First-principles data

Crystal; Space group; Case; Method; Remark; Result; experiment
lime (calcium oxide); -; biaxial ε∥ = -2%, (110) plane; BLYP+D3; -; atomic volume 13 Å3/atom; unstrained CaO (Fm-3m): volume 13.97 Å³/atom (293 K, diffraction)
Pb3ZnSTe3; Amm2; -; r2SCAN+rVV10+SOC; -; formation energy -0.4 eV/atom; -
hexagonal LaCuSb; P-6m2; -; r²SCAN; -; atomic volume 25 Å3/atom; -
MoV2C2; R-3m; -; PET-MAD-S 1.6 (machine-learned potential); without LO-TO splitting; maximum zone-center phonon frequency (no LO-TO splitting) 665 cm⁻¹; -
orthorhombic TaNbWSi6; Fmm2; -; r²SCAN; -; "unit cell dimension a 4.605 Å; b 8.032 Å; lattice constant c 13.79 Å; density ρ 8.159 g cm⁻³; average distance from each atom to its closest neighbor 2.646 Å"; -
tetragonal CoAl5; P4/mmm; -; EAM (force field); -; lowest q = 0 optical phonon frequency ν_opt (minus sign if imaginary) 85.65 cm⁻¹; -
Cs2MnF5; P4/mmm; -; PBEsol; -; largest local magnetic moment (spin contribution) 3.283 μB; -
NbIr3; Pm-3m; +3% uniaxial strain along [111], other dimensions held; r²SCAN; without LO-TO splitting; maximum zone-center phonon frequency (no LO-TO splitting) 173 cm⁻¹; -
tetragonal ScTiNi4Al2; P4/mmm; at the lattice parameters of ScTiCu4Al2; HSE06; -; density of states N(E) averaged over approximately EF ± 0.2 eV 0.452 states/eV per atom; -
triclinic Ag2Zn2AlGaSe6; P1; -; PBEsol; -; lowest q = 0 optical phonon frequency ν_opt (minus sign if imaginary) 34.30 cm⁻¹; -
InAlB2N4; I-42m; -; r²SCAN; -; me* 0.34 m_0; -
rhombohedral TiNbC; R-3m; -; SevenNet-0 (machine-learned potential); without LO-TO splitting; maximum zone-center phonon frequency (no LO-TO splitting) 583 cm⁻¹; -
rhombohedral KHCl2; R-3m; -; mBJ; -; directional harmonic mean hole mass ⟨1/mh*⟩⁻¹ 3.175 m_0; -
MgHg4STe4; I-4m2; -1.5% biaxial strain in the (001) plane; MACE-MPA-0 (machine-learned potential); without LO-TO splitting; maximum zone-center phonon frequency (no LO-TO splitting) 246 cm⁻¹; -
triclinic Na2LiInBr2Cl4; P1; +1.6% [100] uniaxial strain; HSE06; -; computed minimum direct band gap 4.638 eV; -
hexagonal CsBaCO3F; P-6m2; -; PBEsol; without LO-TO splitting; maximum zone-center phonon frequency (no LO-TO splitting) 1404 cm⁻¹; -